Within LAK, Bi2GeIn2Se7 (space group P-3m1) (remark: doubtful: it includes the strain energy of another functional's geometry) is found to have a ΔE_f of -0.38 eV per atom.
Within HSE06@PBE, CdTe2Zn (space group P-4m2) is found to have a theoretical bandgap energy of 1.69 eV.
Within PBEsol, GeSiTiZr (space group Pmmm) (+1% uniaxial strain along [001]) is found to have a N(E) within ~0.2 eV of E_F of 0.533 states/eV per atom, a Fermi velocity averaged over the Fermi surface of 3.787 10⁵ m/s, an energy relative to the unstrained structure of 0.255 meV atom⁻¹ and a uniaxial stress (+ tensile, − compressive) of 0.779 GPa.
As measured, SbY (Fm-3m) has a volume of 29.28 Å³/atom (diffraction). rock-salt SbY was studied in r2SCAN+rVV10, where its mean atomic volume equals 29.7 Å³/atom.
HfV3Si4 (space group Pm) was studied in PET-OMAD-S (machine-learned potential), where its mean atomic volume equals 13.9 Å³/atom.
Within rSCAN, Co3Fe3Pt2 (space group Pmmm) (+1.5% uniaxial strain along [100]) is found to have a net spin moment of 1.88 μB/atom.
NbO6Pb2Zr (space group P4/mmm) was studied in SevenNet-l3i5 (machine-learned potential), where its mean atomic volume equals 14.5 Å³/atom.
CdLaNiSi (space group Cmmm) was studied in r2SCAN, where its ΔE_f equals -0.52 eV per atom.
Within PBE+U, Cr3Li4Mn3O12 (space group F222) is found to have a ΔE_f of -2.17 eV per atom.
Within rev-vdW-DF2, GeO2Sn (space group Cm) is found to have a conduction-band effective mass of 0.35 m₀.
Within PET-MAD-S 1.6 (machine-learned potential), Se2Zn (space group Pa-3) (on the lattice of CdSe2) is found to have an elastic stiffness coefficient c11 of 15.16 GPa, an elastic stiffness coefficient c12 of 29.55 GPa and an elastic stiffness coefficient c44 of 31.54 GPa.
Within PBEsol, MnO2Zn (space group Cm) is found to have a largest single-site spin moment (m_max) of 4.117 Bohr magnetons.
Within PBEsol, CoMnNi3Pd3 (space group P-4m2) is found to have a mean atomic volume of 12.4 Å³/atom.
In experiments on BaO (NaCl type, Fm-3m), the formation enthalpy is -553.5 kJ/mol (298 K). Within optB88-vdW, B8 BaO is found to have a ΔE_f of -2.99 eV per atom.
Cl6CsRbSn2 (space group P4/mmm) was studied in SevenNet-0+D3(BJ) (machine-learned potential), where its mean atomic volume equals 34.0 Å³/atom.
AgMnPtSn (space group F-43m) was studied in LDA, where its mean atomic volume equals 16.1 Å³/atom.